Computed values

compound, space group, case, method, remark, volume per atom [Å³/atom], measured
t-Se, -, -2% (11-20) biaxial strain, PBE+D3(BJ), -, 24.0, unstrained Se (P3121): volume 26.10 Å³/atom (diffraction)
hexagonal InLaPd2, "P63/mmc, No. 194", under an applied pressure of 2 GPa, PET-OMat-S (machine-learned potential), -, 21.9, "InLaPd2 (P63/mmc) at ambient pressure: volume 21.84 Å³/atom (293 K, diffraction)"
monoclinic CdMg2O4Zn, "Pm, No. 6", -, PET-OMat-S (machine-learned potential), -, 13.4, -
monoclinic BiInO6Sc2, "Cm, No. 8", -, PBEsol, -, 12.6, -
ZrO2, P42/nmc, +1% uniaxial strain along [110], PET-MAD-S 1.6 (machine-learned potential), -, 11.4, unstrained ZrO2 (P42/nmc): volume 11.16 Å³/atom (diffraction)
orthorhombic Au2Cl3Cs2I3, "Fmm2, No. 42", -, PBE, -, 40.0, -
orthorhombic HfO6Pb2Ti, "Amm2, No. 38", -, PBE, -, 13.9, -
rhombohedral Ca2O8P2Sr, "R-3m, No. 166", +2.4% axial strain in the [0001] direction, PBEsol+D3(BJ), -, 11.5, -
trigonal CuF6MgV, "P-31c, No. 163", -, PBE+U, -, 12.0, -
trigonal Ge3Pd6Si3Ti, "P3m1, No. 156", -, MACE-MPA-0 (machine-learned potential), not the ground state, 15.9, -
monoclinic AsNbPTa, "Cm, No. 8", -1.5% (010) biaxial strain, SevenNet-l3i5 (machine-learned potential), -, 16.8, -
hexagonal GaN, "P-6m2, No. 187", -, PBE, -, 10.3, GaN (P63mc): volume 11.52 Å³/atom (diffraction)
orthorhombic Ir2NiPtSi4, "Amm2, No. 38", -1.2% (010) biaxial strain, PET-OMat-S (machine-learned potential), -, 13.5, -
orthorhombic CoNi2Pd3, "Amm2, No. 38", -, PBEsol, -, 12.7, -
Ag4Rh2HgSi, R3m, -, LDA, -, 15.3, -
SnSi11, C222, at 3 GPa, GFN1-xTB (tight binding), -, 16.8, -
monoclinic Cd2SSe, "Cm, No. 8", -, PBEsol, -, 26.5, -
NaGdSSe, R3m, +3% biaxial strain in the (0001) plane, MACE-MPA-0 (machine-learned potential), -, 26.0, -
rhombohedral Au3Ni3Sn2, "R-3m, No. 166", +1.5% (11-20) biaxial strain, PBEsol, -, 16.0, -
Cd2SiGeO6, R-3, -, PBEsol, -, 9.8, -
tetragonal N5Nb2Ti3, "I4/mmm, No. 139", -, PET-OMat-S (machine-learned potential), -, 10.3, -
monoclinic Mg2O3Zn, "C2/m, No. 12", -3% (001) biaxial strain, rigid-ion Morse (force field), -, 9.0, -
monoclinic AlAsGaSb, "Pm, No. 6", -, SevenNet-0 (machine-learned potential), -, 26.7, -
Sb4SeTe5, P1, +3% biaxial strain in the (100) plane, PBE+D3(BJ), doubtful: it relaxed to a cell whose proportions differ from the given one's by over 8%, 31.9, -